First-principles data

Task: estimate the rVV10 result for BiSeBr (P2_1/m).
Answer: E_f -0.68 eV atom⁻¹

Q: What does SCAN give for Ni6VTa (Cmmm) (remark: doubtful: it includes the strain energy of another functional's geometry)?
A: The E_f is -0.28 eV atom⁻¹.

Task: estimate the GGA-PBEsol result for CoFeSc3Mg (I4/mmm).
Answer: E_f -0.21 eV atom⁻¹

Q: What does AM05 give for InCuNiRh (F-43m)?
A: The E_f is -0.13 eV atom⁻¹.

Q: What does LDA give for BiGaMg (F-43m)?
A: The E_f is -0.04 eV atom⁻¹.

Task: estimate the PET-OMAD-S (machine-learned potential) result for YLaPS (R3m).
Answer: E_f -1.88 eV atom⁻¹

Task: estimate the r²SCAN result for CaCO3 (Ama2).
Answer: E_f -2.41 eV atom⁻¹
As measured, CaCO3 (limestone (calcite), R-3c) has a formation enthalpy of -1206.9 kJ/mol, or -2.5017 eV/atom (298.15 K).

Task: estimate the MACE-MPA-0 (machine-learned potential) result for VCuLi2S3Se (Cm).
Answer: E_f -0.91 eV atom⁻¹

Q: What does r²SCAN give for BaAlSiN3 (P21)?
A: The E_f is -1.39 eV atom⁻¹.

Q: What does r2SCAN+rVV10 give for PbAl2BaO6 (R-3)?
A: The E_f is -2.56 eV atom⁻¹.

Q: What does GGA-PBEsol give for AlNi4PdP (P4/mmm)?
A: The E_f is -0.61 eV atom⁻¹.

Task: estimate the r2SCAN+D3(BJ)-ATM result for ScAlSe2O6F2 (Pm) (remark: doubtful: it includes the strain energy of another functional's geometry).
Answer: E_f -2.23 eV atom⁻¹

Q: What does r²SCAN give for ordered NaCd0.5Zn1.5Al0.5Ga0.5S4 (P1)?
A: The E_f is -1.10 eV atom⁻¹.

Q: What does r²SCAN give for SnTlMn (I4mm) (remark: doubtful: it relaxed to a cell whose proportions differ from the given one's by over 8%)?
A: The E_f is 0.21 eV atom⁻¹.

Task: estimate the GGA-PBEsol result for ordered In0.25Al0.75P0.75As0.25 (P3m1).
Answer: E_f -0.43 eV atom⁻¹

Q: What does SevenNet-0 (machine-learned potential) give for Ba3B2Sn3O12 (P-62m)?
A: The E_f is -2.32 eV atom⁻¹.

Task: estimate the r2SCAN+SOC result for AgAu5 (P-62m).
Answer: E_f -0.03 eV atom⁻¹

Task: estimate the SCAN result for InNi4Sc (F-43m).
Answer: E_f -0.43 eV atom⁻¹

Task: estimate the HSE result for NiRbCsO2 (Cmcm).
Answer: E_f -1.27 eV atom⁻¹

Q: What does rev-vdW-DF2 give for SnPd3 (Pmmn) (remark: doubtful: it includes the strain energy of another functional's geometry)?
A: The E_f is -0.47 eV atom⁻¹.

Q: What does r²SCAN give for Sc2HfPd (P4/mmm)?
A: The E_f is -0.42 eV atom⁻¹.

Task: estimate the GGA-PBEsol result for Rh6W2MoMg3 (Cmmm).
Answer: E_f -0.32 eV atom⁻¹

Task: estimate the r²SCAN result for LiInS2 (P-4m2).
Answer: E_f -1.15 eV atom⁻¹

Task: estimate the LDA result for SnInSb (F-43m).
Answer: E_f 0.16 eV atom⁻¹

Task: estimate the r2SCAN+SOC result for LaAgPt2Tl2 (Cccm).
Answer: E_f -0.28 eV atom⁻¹

Task: estimate the MACE-MPA-0+D3(BJ) (machine-learned potential) result for Bi3SnIn5Te (P1).
Answer: E_f 0.03 eV atom⁻¹

Task: estimate the r2SCAN+rVV10 result for ZrSnS2Se2 (Pm).
Answer: E_f -1.06 eV atom⁻¹

Q: What does LDA give for IrGe (P2_13)?
A: The E_f is -0.20 eV atom⁻¹.
As measured, IrGe (Pnma) has a formation enthalpy of -66.21 kJ/mol (direct synthesis calorimetry).

Task: estimate the GGA-PBEsol result for Ag2Cu3Ni (P-3m1).
Answer: E_f 0.14 eV atom⁻¹

Q: What does PET-OMAD-S (machine-learned potential) give for PdPtGe4 (P4/mmm)?
A: The E_f is -0.32 eV atom⁻¹.

Q: What does GGA-PBEsol give for ThAg2Rb2O4 (C2/m)?
A: The E_f is -1.73 eV atom⁻¹.

Q: What does SevenNet-l3i5 (machine-learned potential) give for Ag3Ni2 (R-3m)?
A: The E_f is 0.25 eV atom⁻¹.